First-principles data

MnC6H2O4N2·2H2O (P-1) | DFT-HSE06 | calculated electronic band gap 2.4 eV
nickel orthogermanate (Pnma) | r2SCAN+U | calculated electronic band gap 3.0 eV
ErNiGa4 (Cmcm) | DFT-r2SCAN (remark: 4f levels left out) | calculated electronic band gap 0.0 eV
Pd2SeS (P4_2) | r2SCAN+rVV10 | calculated electronic band gap 0.0 eV
palmierite-type strontium orthovanadate | DFT-HSE06 | calculated electronic band gap 5.4 eV [expt.: band gap 3.45 eV (powder, 295 K, UV-visible diffuse reflectance)]
lanthanum fluoroselenide (P6_3/mmc) | DFT-HSE06 | calculated electronic band gap 2.6 eV [expt.: band gap 2.81 eV (powder, diffuse reflectance)]
AlSiSe3 (P-31m) | DD-RSH-CAM with spin-orbit coupling | calculated electronic band gap 2.8 eV
calcium indium oxide (Fd-3m) | DFT-HSE06 | calculated electronic band gap 3.6 eV [expt.: CaIn2O4 (orthorhombic, Pnma): band gap 3.88 eV (powder, diffuse reflectance)]
KBrO3 (R3m) | DFT-HSE06 | calculated electronic band gap 5.2 eV
Ag2HgGeTe3Se (Cm) | DFT-HSE06 | calculated electronic band gap 0.5 eV
Mn4O7 (manganese oxide) (P-1) | DFT-HSE06 | calculated electronic band gap 2.4 eV
DyFe4Si2 (dysprosium iron silicide) (Pnnm), nonmagnetic calculation | DFT-r2SCAN (remark: 4f levels left out) | calculated electronic band gap 0.0 eV
Sr5MoN5 (strontium molybdenum nitride) (C2/m) | DFT-HSE06 | calculated electronic band gap 0.6 eV
ZnBeS2 (zinc beryllium sulfide) (I-42d) | DFT-HSE06 | calculated electronic band gap 4.1 eV
La3CuGeSe7 (P6_3) | DFT-HSE06 | calculated electronic band gap 2.1 eV [expt.: band gap 2.0 eV (hexagonal, approximate value)]
W2AlSi3 (tungsten aluminum silicide) (P4mm) | DFT-PBEsol | calculated electronic band gap 0.0 eV
CuMg2AlSe4 (copper magnesium aluminum selenide) (I-42m) | an optimally tuned hybrid with spin-orbit coupling | calculated electronic band gap 3.2 eV
potassium beryllium phosphate (Pna2_1) | DFT-r2SCAN | calculated electronic band gap 6.1 eV
ScAsO3 (R3m) | DFT-HSE06 | calculated electronic band gap 5.7 eV
monazite-type bismuth orthophosphate (P2_1/c) | DD-r2SCANH with spin-orbit coupling | calculated electronic band gap 5.6 eV [expt.: band gap 4.49 eV (powder, diffuse reflectance)]
Na-Mg-Bi compound NaMgBi2 (I4/mmm) | r2SCAN+rVV10 | calculated electronic band gap 0.0 eV
Zn2SiSe4 (I-4) | DD-r2SCANH with spin-orbit coupling | calculated electronic band gap 3.0 eV
BaCu2SnS4 (P3121) | DFT-HSE06 | calculated electronic band gap 1.6 eV [expt.: band gap 1.96 eV (powder, 295 K, diffuse reflectance)]
chalcopyrite ZnGeSb2 | HSEsol | calculated electronic band gap 0.6 eV